Q: What does HSE06 give for CaF6VZn in No. 149 ((0001) in-plane biaxial strain of +3.6%)?
A: The magnetic moment is 0.3 Bohr magnetons per atom.

Q: What does DD-r2SCANH give for MgS2Zn in No. 8?
A: The calculated energy gap is 4.7 eV.

Task: estimate the PET-MAD-S 1.6 (machine-learned potential) result for BaCu2O2 in No. 141 (pressurized to 6 GPa).
Answer: direction-averaged lattice contribution to the thermal conductivity at 300 K 2.075 W/mK, κ_lat ⊥ c at 300 K 2.308 W/mK, κ_ph ∥ c at 300 K 1.609 W/mK and lattice thermal conductivity (κ_xx + κ_yy + κ_zz)/3 at 300 K with one isotope per element 2.081 W/mK

Q: What does PET-OMAD-S+D3(BJ) (machine-learned potential) give for Al2GaNP2 in No. 44?
A: The heat of formation is -0.5 eV/atom.

Task: estimate the r²SCAN result for KCuO in I4/mmm (-3% biaxial strain in the (001) plane).
Answer: V/N 19 Å³ per atom
When unstrained KCuO (I4/mmm) is measured, the volume is 19.82 Å³/atom (diffraction).

Q: What does PBEsol give for Ba2S2Te2Zr in No. 139?
A: The softest optical mode frequency at q = 0 (negative if unstable) is 50.69 1/cm.

Task: estimate the HSE06+BSE result for SrIn2S4 (strontium indium sulfide) in No. 97.
Answer: 589 nm refractive index with excitonic contributions included 2.601

Q: What does PBEsol give for AlNSiZr in No. 186?
A: The V/N is 13 Å³ per atom.

Q: What does HSE06 give for GaMg5Pd in No. 123?
A: The calculated energy gap is 0.0 eV.

Task: estimate the GW (G0W0 from HSE06) result for Ag2SnTe4Zn in No. 82 (+2.25% biaxial strain in (001), no Poisson relaxation).
Answer: calculated energy gap 0.9 eV

Q: What does DD-r2SCANH give for Ca2Cs4STe3 in No. 8 (+4.5% shear, axes [001] and [010])?
A: The calculated smallest valence-to-conduction band gap at the same k-point is 4.202 eV.

Q: What does PET-MAD-S 1.6 (machine-learned potential) give for AgAl7Y2 in No. 115 (remark: without LO-TO splitting)?
A: The ω_max(Γ) is 437 1/cm.